Simulation summary

formula	space group	case	method	remark	result	expt.
Si₂BP	R3m	-	r²SCAN	-	mean atomic volume 15.8 Å3/atom	-
TbPt2Cu3	P6/mmm	(11-20) surface	r²SCAN	-	surface energy 1.66 J/m^2	-
BiNiIO₆	P312	-	r2SCAN+U	-	calculated density 7.01 g cm⁻³; energy relative to the most stable decomposition products -71 meV/atom	-
Ba5As3O	I4/mcm	-	r²SCAN	-	B0 32 GPa	-
AcMg	Pm-3m	-	r²SCAN	-	B0 31 GPa	-
chalcopyrite MgSnAs₂	I-42d	temperature: 900, bands: hse06, carriers: electrons, doping: 19	AMSET without the carriers' screening of phonons (r2SCAN's bands fitted to HSE06's, with spin-orbit coupling)	-	relative contribution of polar optical phonons to electron scattering in the pure crystal at 900 K 93 %; polar optical phonon scattering rate of electrons in the pure crystal at 900 K 37.7 per ps; AMSET-predicted Seebeck coefficient α at 900 K for 10¹⁹ cm⁻³ electron doping -170 μV/K	-
ordered Ge₀.₂₅Si₀.₇₅O₂	P3₂21	-	HSE	-	mean atomic volume 13.2 Å3/atom	-
Cu₂CdSiTe₂S₂	C2	-	r²SCAN	-	mean atomic volume 23.2 Å3/atom	-
K₃SmO₃	Imma	-	r²SCAN	-	formation energy -2.11 eV/atom	-
NaInTe₂	I4/mcm	-	r²SCAN	-	calculated density 5.13 g cm⁻³; energy relative to the most stable decomposition products 7 meV/atom; cohesive energy (E_coh) 2.75 eV/atom	-
CrTi₃Te₆	R-3	-	r2SCAN, for the best-conducting or the mean polarisation	above a zero of ε1 at 0.34 eV that is too damped to count	Epl of the lowest plasmon mode (best-conducting or average polarization) 17.39 eV	-
YPdTl	P-62m	-	r²SCAN	-	mean atomic volume 22.1 Å3/atom	volume 21.67 Å³/atom (diffraction)
Heusler Ni2NbGa	Fm-3m	temperature: 1600	PET-MAD, by heating in classical dynamics	-	onset temperature of the first change in average crystal symmetry in MD heating runs using a universal machine-learning potential 150 K	-
Ag₂HgGeTeSe₃	P1	-	HSE	-	calculated Eg 1.07 eV	-
scheelite-type HfGeO₄	-	-	r²SCAN	without LO-TO splitting	maximum zone-center phonon frequency (no LO-TO splitting) 800 1/cm	-
CaSnN2	Pna21	-	TASK	-	calculated Eg 2.60 eV	CaSnN2 (R-3m): band gap 2.3 eV (UV-vis diffuse reflectance)
PbTe₃	P4/mmm	-	r2SCAN, intrinsic part, bands filled at 300 K	-	r2SCAN spin Hall conductivity with spin polarization parallel to the spin current 3 ħ/e S/cm; intrinsic spin Hall conductivity calculated with r²SCAN -97 ħ/e S/cm	-
ordered Mg₀.₅Hg₀.₅Te	I-42d	-	HSE	-	calculated direct band gap 1.55 eV; calculated density 5.75 g cm⁻³; energy relative to the most stable decomposition products 10 meV/atom	-
SrRhBi₂	Cmcm	-	r2SCAN+rVV10	-	B0 64 GPa	-
L12 Ni₃Si(221) surface	-	no spin	r2SCAN+rVV10	-	surface energy 2.76 J/m^2	-
Hf3Ni4Ge4	Immm	-	the Boltzmann equation for a metal (r2SCAN, scaled by Ziman's formula, with PBEsol's spin-orbit correction)	-	phonon-limited resistivity at 77 K from the Ziman formula (r2SCAN, including any spin-orbit correction) 7.04 uOhm cm	-
Ti₅Os	C2/m	-	r²SCAN	-	rigidity modulus 75 GPa; elastic modulus (E) 192 GPa	-
D022 HfAl3	I4/mmm	-	r²SCAN	-	calculated density 6.34 g cm⁻³; energy relative to the most stable decomposition products 14 meV/atom; cohesive energy (E_coh) 4.73 eV/atom; total DOS at the Fermi energy 0.29 per eV per atom	-
ordered GeSe₀.₈₇₅S₀.₁₂₅	P-1	-	strained cells' stresses (r2SCAN+rVV10)	-	longitudinal modulus used as AMSET input 56 GPa	-